Computed values

Q: What does HSE06+BSE give for nitronium nitrate (nitric anhydride) (#194)?
A: The binding energy of the first direct exciton is 1.779 eV.

Q: What does SevenNet-0 (machine-learned potential) give for Li<sub>2</sub>MgSn (#216)?
A: The Hill shear modulus is 6.11 GPa, the polycrystalline Young's modulus (Hill) is 17.22 GPa, the elastic stiffness coefficient c<sub>11</sub> is 32.18 GPa, the elastic stiffness coefficient c<sub>12</sub> is 31.67 GPa, the elastic stiffness coefficient c<sub>44</sub> is 19.14 GPa and the VRH Poisson's ratio is 0.410.

Task: estimate the r²SCAN result for K<sub>3</sub>Ba<sub>6</sub>SbP<sub>2</sub>O<sub>3</sub> (#12).
Answer: directionally averaged hole effective mass (harmonic mean) 0.243 m_e

Task: estimate the v2-sregTM result for trigonal Ti2SiCrC4 (#156) (constrained to the Ti2SiMoC4 lattice).
Answer: density of states within about 0.2 eV of the Fermi energy 0.188 states/eV per atom, degree of spin polarisation around E<sub>F</sub> -4.46 % and maximum spin magnetic moment on a single atom 1.971 μB

Q: What does HSE give for Ba4Sr3MgGe4 (Pm) (+0.75% biaxial strain in the (001) plane)?
A: The longest Ge–X distance (X = first-shell neighbor) is 3.845 Å and the strain along the (001) plane normal is -0.790 %.

Task: estimate the GGA-PBEsol result for B2 VRu (Pm-3m) (+2.4% uniaxial strain along [111]).
Answer: density of states within about 0.2 eV of the Fermi energy 1.682 states/eV per atom, average Fermi velocity 2.952 10⁵ m/s, strain energy 6.318 meV/atom and axial stress under uniaxial loading (tensile positive) 6.557 GPa

Task: estimate the optB88-vdW result for FeNi<sub>2</sub>Te<sub>4</sub> (#12).
Answer: net magnetic moment μ 0.10 Bohr magnetons per atom

Q: What does PET-OMat-S (machine-learned potential) give for TaCrGe (P-62m) (remark: without LO-TO splitting)?
A: The highest Γ-point phonon frequency is 340 cm^-1.

Task: estimate the PET-OMAD-S (machine-learned potential) result for BaAl<sub>4</sub> (#139) (+1.5% equibiaxial strain in (001), other strain components zero).
Answer: lowest optical-branch frequency at the BZ center (negative for an imaginary mode) 66.42 cm^-1

Q: What does r²SCAN give for Sr<sub>2</sub>W<sub>3</sub>O<sub>8</sub> (#12) ((010) biaxial strain, ε = -2.4%)?
A: The volume is 13.0 Å3/atom.

Task: estimate the r²SCAN result for BaZrTiO<sub>5</sub> (#15).
Answer: ΔH<sub>f</sub> -3.54 eV per atom

Task: estimate the TPSS result for Sc3IrCu2Al3 (P-62m).
Answer: density of states within about 0.2 eV of the Fermi energy 0.904 states/eV per atom

Task: estimate the MACE-MPA-0 (machine-learned potential) result for MoRh<sub>2</sub>Ga (#139).
Answer: Hill shear modulus 84.37 GPa, polycrystalline Young's modulus (Hill) 226.9 GPa, elastic stiffness coefficient c<sub>11</sub> 309.4 GPa, elastic stiffness coefficient c<sub>12</sub> 222.4 GPa, elastic stiffness coefficient c<sub>13</sub> 195.1 GPa and elastic stiffness coefficient c<sub>33</sub> 351.7 GPa

Task: estimate the DFT-LDA result for C<sub>22</sub>H<sub>16</sub>N<sub>2</sub> (#14) (under 2 GPa).
Answer: theoretical band gap 1.78 eV

Q: What does GGA-PBEsol give for MnH2 (Fm-3m)?
A: The density of states within about 0.4 eV of the Fermi energy is 0.392 states/eV per atom, the degree of spin polarisation around E<sub>F</sub> is -26.91 %, the Hill shear modulus is 55.88 GPa, the polycrystalline Young's modulus (Hill) is 147.9 GPa, the maximum spin magnetic moment on a single atom is 2.465 μB and the VRH Poisson's ratio is 0.324.

Task: estimate the GW (G0W0 from r2SCAN) result for ordered W<sub>0.75</sub>Mo<sub>0.25</sub>O<sub>3</sub> (#107) (+2% equibiaxial strain in (110), other strain components zero).
Answer: theoretical band gap 1.09 eV

Q: What does r²SCAN give for ordered ScAs<sub>0.5</sub>Sb<sub>0.5</sub> (#123)?
A: The density of states within about 0.2 eV of the Fermi energy is 0.110 states/eV per atom, the Hill shear modulus is 49.18 GPa, the polycrystalline Young's modulus (Hill) is 122.2 GPa, the total-energy difference E − E_P63/mmc is 59.08 meV/atom, the VRH Poisson's ratio is 0.242 and the v<sub>L</sub> (polycrystal) is 5.300 km/s.

Q: What does r2SCAN+rVV10 give for Ta4TeS7 (R3m)?
A: The ΔH<sub>f</sub> is -1.15 eV per atom.

Q: What does GGA-PBEsol give for Ti<sub>3</sub>Te<sub>2</sub>Se (#155)?
A: The volume is 19.2 Å3/atom.

Task: estimate the HSE result for LiCd2InSe4 (I-42m) (+3% biaxial strain in the (001) plane).
Answer: effective mass of electrons 0.17 m_e

Q: What does r²SCAN give for Mo<sub>3</sub>VSe<sub>4</sub>Te<sub>4</sub> (#6)?
A: The density of states within about 0.4 eV of the Fermi energy is 0.357 states/eV per atom.

Task: estimate the PET-OMAD-S (machine-learned potential) result for PbZn<sub>3</sub>SSe<sub>3</sub> (#156).
Answer: volume 24.5 Å3/atom

Q: What does GGA-PBEsol give for Nb<sub>3</sub>W<sub>2</sub>Mo<sub>4</sub> (#164) (remark: without LO-TO splitting)?
A: The highest Γ-point phonon frequency is 258 cm^-1.

Task: estimate the r²SCAN result for MgScHf (#107).
Answer: volume 22.9 Å3/atom

Q: What does DD-r2SCANH give for HfOSe (P4/nmm) (-0.75% biaxial strain in the (110) plane)?
A: The theoretical band gap is 1.67 eV.

Q: What does rev-vdW-DF2 give for GaIn<sub>3</sub>N<sub>2</sub>Sb<sub>2</sub> (#6)?
A: The volume is 21.4 Å3/atom.

Task: estimate the r²SCAN result for Fe<sub>6</sub>GaMg (#123).
Answer: K<sub>0</sub> 148 GPa

Q: What does r²SCAN give for Ga<sub>4</sub>Al<sub>2</sub>PSb<sub>5</sub> (#146) ((10-10) biaxial strain, ε = -1.5%)?
A: The volume is 26.9 Å3/atom.

Task: estimate the BLYP result for lithium hexafluoroplumbate(IV) (#162).
Answer: Hill shear modulus 27.34 GPa, polycrystalline Young's modulus (Hill) 69.01 GPa, elastic stiffness coefficient c<sub>11</sub> 80.21 GPa, elastic stiffness coefficient c<sub>12</sub> 26.58 GPa and elastic stiffness coefficient c<sub>13</sub> 35.16 GPa

Task: estimate the r2SCAN+D3(BJ) result for C<sub>24</sub>H<sub>20</sub>O<sub>4</sub> (#14).
Answer: volume 9.0 Å3/atom
In experiments on it, the volume is 9.59 Å³/atom (270 K, diffraction).

Task: estimate the rVV10 result for C<sub>4</sub>H<sub>20</sub>Cl<sub>6</sub>Ir<sub>2</sub>O<sub>6</sub> (#2) (remark: doubtful).
Answer: effective mass of electrons 3.51 m_e

Task: estimate the PET-MAD-S 1.6+D3(BJ) (machine-learned potential) result for Hg<sub>3</sub>SeTe<sub>2</sub> (#9).
Answer: ΔH<sub>f</sub> -0.20 eV per atom